Simulation summary

optPBE-vdW run on tetragonal manganese mononitride, +2.4% (001) biaxial strain, out-of-plane dimension fixed finished: density of states within about 0.4 eV of the Fermi energy = 0.448 states/eV per atom, maximum local spin moment = 3.218 μ_B, total energy per atom referenced to zero strain = 15.03 meV per atom, mean in-plane normal stress in the tension-positive convention = 10.26 GPa [lab value: unstrained MnN (θ, tetragonally distorted rocksalt, I4/mmm): ordered moment = 3.3 μB (for Mn, 298 K, neutron powder diffraction)]
r2SCAN run on cubic Ba2NbO6Tl in #225 (remark: doubtful) finished: mh* (harmonic average over directions) = 0.665 mₑ
LDA run on tetragonal Cu2Sn2Zr in #139 finished: density of states within about 0.2 eV of the Fermi energy = 0.392 states/eV per atom
LDA run on triclinic Cs2O5SSe in #1 (remark: doubtful) finished: average electron effective mass = 3.56 mₑ
r2SCAN run on hexagonal AlHfNiPd in #186 finished: phonon contribution to the basal-plane electrical resistivity at 300 K = 18.43 micro-ohm cm, ρc (phonon-limited, 300 K) = 33.30 micro-ohm cm, λe-ph = 0.384, electron mean free path λ (300 K) = 6.287 nm
optB88-vdW run on rhombohedral GaLa4Zn3 in #166 (remark: doubtful: it includes the strain energy of another functional's geometry) finished: enthalpy of formation = -0.42 eV atom⁻¹
HSE06 run on trigonal BaMoO6P in #149 (remark: not the ground state) finished: magnetic moment per atom = 0.11 Bohr magnetons per atom
GFN1-xTB (tight binding) run on orthorhombic ordered Si0.5Ge0.5 in #51 finished: relative energy vs. the sphalerite-type polymorph = -18.39 meV per atom
rev-vdW-DF2 run on 2H-tungsten disulfide in #194, shear strain of +4.5% between the [0001] and [1-100] directions finished: theoretical minimum vertical band gap = 1.806 eV [lab value: unstrained WS2 (P63/mmc): smallest direct gap = 1.97 eV (spectroscopic ellipsometry)]
PBEsol run on tetragonal CaCuGe2Zn in #119 finished: enthalpy of formation = -0.41 eV atom⁻¹
Stillinger-Weber (force field) run on rhombohedral ordered Hg0.75Zn0.25Te in #160 (remark: without LO-TO splitting) finished: highest optical phonon frequency at Γ = 262 1/cm
SG4 run on tetragonal InMg3Pt2 in #123 finished: density of states within about 0.2 eV of the Fermi energy = 0.265 states/eV per atom, isotropic shear modulus μ (Hill approximation) = 41.28 GPa, Young's modulus (Voigt–Reuss–Hill average) = 106.1 GPa, C11 = 185.3 GPa, C12 = 29.78 GPa, C13 = 53.10 GPa
r2SCAN run on Ba4PBr5 in Immm finished: enthalpy of formation = -2.32 eV atom⁻¹
rev-vdW-DF2 run on 2H-tungsten ditelluride (remark: without LO-TO splitting) finished: highest optical phonon frequency at Γ = 239 1/cm
HSE06 run on rhombohedral F6InZn in #148, shear strain of +3.6% between the [0001] and [1-100] directions finished: density of states within about 0.2 eV of the Fermi energy = 0.373 states/eV per atom, total energy per atom referenced to zero strain = 1.685 meV per atom, τ = 1.102 GPa
HSE06 run on trigonal EuMn2P2 in #164, constrained to the EuMn2As2 lattice finished: maximum local spin moment = 7.048 μ_B
WC run on Sc3ZnN in P63/m finished: theoretical bandgap energy = 0.00 eV
HSE06 run on monoclinic AuCa2CuGa in #8 finished: theoretical bandgap energy = 0.00 eV
rVV10 run on AgTlSnCl5F in P1 finished: theoretical minimum vertical band gap = 1.950 eV
HSE06 run on InGaAl2P2Sb2 in P2, +1.2% biaxial strain in the (001) plane finished: theoretical bandgap energy = 0.88 eV
MS-PBEl run on TlAlPAs in R3m finished: enthalpy of formation = -0.17 eV atom⁻¹
r2SCAN+D3(BJ)-ATM run on monoclinic Al4As5P3Sb4 in #8 finished: enthalpy of formation = -0.14 eV atom⁻¹
r2SCAN run on orthorhombic NbSi4Ta2W in #25 finished: enthalpy of formation = -0.21 eV atom⁻¹
r2SCAN+D3(BJ) run on trigonal arsenic triselenide in #164, P = 2 GPa finished: volume = 22.2 Å³/atom [lab value: As2Se3 (P21/c) at ambient pressure: volume = 25.93 Å³/atom (diffraction)]
PET-OMat-S (machine-learned potential) run on orthorhombic Cd2MgO5Zn2 in #44 finished: bulk modulus B = 109 GPa
r2SCAN run on Ca2PtBi3 in R32 (remark: doubtful: this method may have relaxed the cell to another structure than the given one) finished: bulk modulus B = 27 GPa
SevenNet-0 (machine-learned potential) run on Ti4In3 in P6/mmm finished: C44 = 53.65 GPa, νH = 0.310, polycrystalline P-wave velocity = 5.664 km/s, aggregate shear-wave velocity VS = 2.974 km/s, elastic-constant Debye temperature TD = 367.7 K
optB88-vdW run on rhombohedral BeHg3STe3 in #160 finished: excess enthalpy over a mechanical mixture of P-43m BeHg3Te4 and P-43m BeHg3S4 = 13.23 meV per atom
PBEsol run on orthorhombic AsIO2Pb in #63 (remark: doubtful) finished: mh* (harmonic average over directions) = 1.004 mₑ
SevenNet-l3i5 (machine-learned potential) run on tetragonal Au2MgSnTe4 in #82 finished: bulk modulus B = 44 GPa
PBEsol run on Sr2Hf3S8 in C2/m (remark: without LO-TO splitting) finished: highest optical phonon frequency at Γ = 353 1/cm
WC run on triclinic AsGa4In2NP4 in #1 (remark: doubtful: it includes the strain energy of another functional's geometry) finished: excess enthalpy over a mechanical mixture of R3 In6NP4As and R3 Ga6NP4As = -4.883 meV per atom